Formula; Symmetry; Case; experiment; Theory; Remark; Result
Mg4La3Sc; #123; neutral V_La (next to 6 La and 8 Mg), pure-element reservoirs, 32-atom supercell; -; r²SCAN; -; defect formation enthalpy ΔH_f 1.75 eV
Ba2In3Bi2; C2/m; -; -; PBEsol; -; "D(E) averaged from about 0.2 eV below to about 0.2 eV above E_F 0.461 states/eV per atom; arithmetic mean of the Voigt and Reuss shear moduli 11.66 GPa; E_VRH 31.48 GPa; ν_H 0.349; longitudinal acoustic velocity (polycrystalline average) 2.592 km s⁻¹; polycrystalline transverse sound velocity 1.247 km s⁻¹"
Sr2P (001) surface; #227; 12.5 Å slab; -; optB88-vdW; doubtful: it includes the strain energy of another functional's geometry; surface energy 0.63 J/m2
PdRuF6; #148; -; -; r²SCAN; doubtful: the run may have ended in a false, metastable or unconverged electronic or spin state; D(E) averaged from about 0.4 eV below to about 0.4 eV above E_F 0.371 states/eV per atom
Ca4MgTe5 (11-20) surface; #166; 8.8 Å slab; -; PBEsol; -; IP 4.49 eV
Ba4Bi2O (100) surface; #107; 7.8 Å slab; -; PBEsol+D3(BJ); doubtful: it includes the strain energy of another functional's geometry; surface energy 0.94 J/m2
4H-stannic sulfide; #186; Pb_Sn, site fraction 1/8; undoped SnS2 (4-layer polytype, P63mc): band gap = 2.22 eV (optical absorption); LDA; -; "computed widest gap in the density of states around E_F 0.393 eV; computed energy separation between the highest filled and lowest empty states 0.393 eV"
titanium disulphide (TiS2); #87; neutral S_Ti, 36-atom simulation cell, Ti-rich chemical potentials; -; HSE06; doubtful: it includes the strain energy of another functional's geometry; defect formation enthalpy ΔH_f 8.13 eV
Cu3Au-type VIr3; -; -; -; TM; -; D(E) averaged from about 0.4 eV below to about 0.4 eV above E_F 0.615 states/eV per atom
Mg2Hf2Pt4Sb3As; #5; -; -; r²SCAN; -; E_form -0.95 eV per atom
Zr4IrGa (100) surface; #97; 9.9 Å slab; -; r2SCAN-L; -; work function 3.27 eV
Pt2Cu (010) surface; #63; 11.5 Å slab; -; HSE06; doubtful: it includes the strain energy of another functional's geometry; surface energy 2.21 J/m2
ordered Sc0.5In0.5N; #47; neutral V_N (next to 6 In), pure-element reservoirs, 24-atom supercell; -; r2SCAN+rVV10; -; defect formation enthalpy ΔH_f 2.48 eV
Au7Cu2 (10-10) surface; #189; 13.3 Å slab; -; BEEF-vdW; -; work function 5.26 eV
Hf3Si2; #127; Nb_Hf (6-fold site), Nb doping level: 8.33%; -; LDA; -; D(E) averaged from about 0.4 eV below to about 0.4 eV above E_F 0.603 states/eV per atom
chromium sesquiselenide (Cr2Se3); #163; Pt_Cr (site 2 of 3), site fraction 1/16; -; PET-OMat-S (machine-learned potential); -; substitutional energy 1.18 eV
LaFeIn5; #123; -; -; HSE06; "not the ground state; doubtful: the cells may be in different spin or electronic states, so their differences needn't come from the stated change"; "D(E) averaged from about 0.4 eV below to about 0.4 eV above E_F 0.460 states/eV per atom; spin polarization near the Fermi level -14.27 %; highest spin magnetic moment among all atomic sites 3.035 Bohr magnetons"
YHf3N4; #194; neutral V_Hf (site 2 of 2), 48 atoms per supercell; -; r²SCAN; -; D(E) averaged from about 0.4 eV below to about 0.4 eV above E_F 0.245 states/eV per atom
ordered Sc0.5Al0.5N (001) surface; #129; 8.4 Å slab; -; r²SCAN; -; E_vac − E_CBM 1.95 eV
Mg3Zn3S5Se (010) surface; #8; 17.7 Å slab; -; HSE06; -; E_vac − E_CBM 3.06 eV
USn3; Pm-3m; (111) surface, 10.5 Å film; -; LDA; "not the ground state; doubtful: it includes the strain energy of another functional's geometry"; surface energy 0.99 J/m2
CaCdV2O7; C2; -; -; r2SCAN+D3(BJ); -; "average high-frequency dielectric constant 3.883; directionally averaged long-wavelength refractive index 1.970"
lithium metaniobate (LiNbO3); #6; -; LiNbO3 (R3c): band gap = 4.0 eV (approximate); PBEsol; -; "computed widest gap in the density of states around E_F 1.797 eV; computed energy separation between the highest filled and lowest empty states 1.797 eV"
Co4Pt5Ni4 (100) surface; #87; 9.4 Å slab; -; r²SCAN; -; surface energy 2.45 J/m2